Within HSEsol, LaScO3 (space group P3m1, No. 156) (keeping the LaLuO3 lattice) is found to have a calculated E_g^dir of 5.078 eV. Experimentally, unstrained LaScO3 (Pnma) has a band gap of 6.0 eV (onset of optical conductivity).

Within DFT (PBEsol), CuAlSSe (space group Cc, No. 9) is found to have a ΔE_f of -0.72 eV atom⁻¹.

Within DFT-LDA, Ti4In2CN (space group P-3m1, No. 164) (-1.5% [11-20] uniaxial strain) is found to have a density of electronic states g(E) within roughly 0.2 eV on either side of the Fermi level of 0.408 states/eV per atom.

Within DFT (PBEsol), Cu2Pt (space group Immm, No. 71) is found to have a density of electronic states g(E) within roughly 0.2 eV on either side of the Fermi level of 0.413 states/eV per atom, a mean carrier speed at the Fermi energy of 6.436 10⁵ m/s, a Drude plasma energy ħω_p averaged over directions of 6.234 eV and a (ρλ)_avg over directions of 8.991 10⁻¹⁶ Ω m².

Within optB86b-vdW, HfSSe (space group C2/m) (+3.6% shear strain between [010] and [100]) (remark: doubtful: the gap is so narrow that the bands may be inverted) is found to have an electron band mass of 0.40 m₀.

beta-Ca was studied in r2SCAN meta-GGA, where its V/N equals 43.7 Å³/atom. When Ca (Fm-3m) is measured, the volume is 43.63 Å³/atom (299 K, diffraction).

Within DFT-LDA, cotunnite HfO2 (+2% biaxial strain parallel to (010), zero out-of-plane strain) is found to have a strain energy of 15.87 meV/atom and an average of the two in-plane principal stresses (tension taken as positive) of 12.88 GPa.

Within MACE-MPA-0 (machine-learned potential), FeNiBi2 (space group Cmmm) (-1.2% uniaxial strain along [100]) is found to have a strain energy of 0.647 meV/atom and an axial stress under uniaxial loading (tensile positive) of -0.859 GPa.

Within PBE+D3(BJ), β-GaTe is found to have a V/N of 30.0 Å³/atom. In experiments on GaTe (C2/m), the volume is 29.94 Å³/atom (diffraction).

Within revTPSS, SnSiO4 (space group Cmmm, No. 65) (remark: without LO-TO splitting) is found to have a highest Γ-point phonon frequency of 836 cm^-1.

Within PBE+D3(BJ), In3GaTe2Se2 (space group P3m1, No. 156) (+1% biaxial strain parallel to (0001), zero out-of-plane strain) is found to have a strain energy of 1.369 meV/atom and an average of the two in-plane principal stresses (tension taken as positive) of 0.737 GPa.

Within DFT (PBE), 4H-Ag is found to have a density of electronic states g(E) within roughly 0.2 eV on either side of the Fermi level of 0.282 states/eV per atom and a mean carrier speed at the Fermi energy of 13.54 10⁵ m/s.

Within LAK, SnGe (space group P-6m2, No. 187) ((11-20) in-plane biaxial strain of +1%) is found to have a calculated bandgap energy of 0.00 eV.

kyanite (Al2SiO5) (space group P-1, No. 2) (under 1.5 GPa) was studied in r2SCAN meta-GGA, where its electron band mass equals 0.42 m₀.

Within DFT (PBE), NiAs-type TiSe (remark: without LO-TO splitting) is found to have a highest Γ-point phonon frequency of 252 cm^-1.

Within HSE03, a sheet of FeBr2 is found to have a net magnetic moment μ of 1.33 Bohr magnetons per atom.